According to r2SCAN, CaAg3Ga2 in Cmmm has a lattice constant a of 5.301 Å, a lattice constant b of 9.751 Å, a lattice constant c of 4.519 Å, a density of 7.154 g/cm³, a mean distance to the nearest neighbour of 2.776 Å and a shortest distance from Ag to its first shell of neighbours of 2.715 Å.
At the r2SCAN level, Nb5Cr in Cmmm (under 10 GPa) shows a lattice constant a of 4.619 Å, a lattice constant b of 13.15 Å, a lattice constant c of 3.186 Å, a density of 8.862 g/cm³, a mean distance to the nearest neighbour of 2.651 Å and a shortest distance from Cr to its first shell of neighbours of 2.605 Å.
According to r2SCAN, WC-type ZrS in P-6m2 has a lattice constant a of 3.456 Å, a lattice constant c of 3.462 Å, a density of 5.718 g/cm³, a mean distance to the nearest neighbour of 2.641 Å and a mean distance from S to its 6 nearest neighbours of 2.641 Å. As measured, ZrS (P-6m2) has a = 3.446, c = 3.445 Å (powder).
At the r2SCAN level, LaOsSi3 in I4mm (-3% biaxial strain parallel to (001)) shows a lattice constant a of 4.154 Å, a lattice constant c of 10.22 Å, a density of 7.784 g/cm³, a mean distance to the nearest neighbour of 2.499 Å, a shortest distance from Os to its first shell of neighbours of 2.357 Å and a longest distance from Os to its first shell of neighbours of 2.384 Å.